C22H16N2O (P1): theory against experiment

Volume: calculated: r²SCAN+rVV10 9.35 Å³/atom | experiment: 9.95 Å³/atom (293 K, diffraction)